r2SCAN+rVV10 gives Mn4CuC2As [P-6m2] (keeping the Mn4AuC2As lattice) a calculated band gap of 0.00 eV.

rMS-RPBEl gives In4AlPSb4 [R3m] a calculated band gap of 0.00 eV.

MN12-SX gives Ba2CaMgCd2Sb2As2 [Cm] a calculated band gap of 0.93 eV.

evGW@r2SCAN predicts that orthorhombic-I zirconium dioxide (+4.5% shear deformation between [010] and [001]) has a calculated band gap of 5.65 eV. When unstrained ZrO2 (P21/c) is measured, the band gap is 5.5 eV.

DFT (PBEsol) predicts that FeSn [P6/mmm] (on the lattice of FeGe) has a calculated band gap of 0.00 eV.

HSE06 hybrid DFT gives bismuth gallium iron oxide (BiGa2FeO6) [R3] (keeping the BiIn2FeO6 lattice) (remark: doubtful: two programs disagree under PBEsol) a calculated band gap of 2.54 eV.

DFT-LDA gives Na3BiAs6Se12 [P-3] a calculated band gap of 1.14 eV.

DFT-LDA predicts that Mg4HgPbSe4Te2 [Cm] (-1.5% biaxial strain in the (010) plane) has a calculated band gap of 1.08 eV.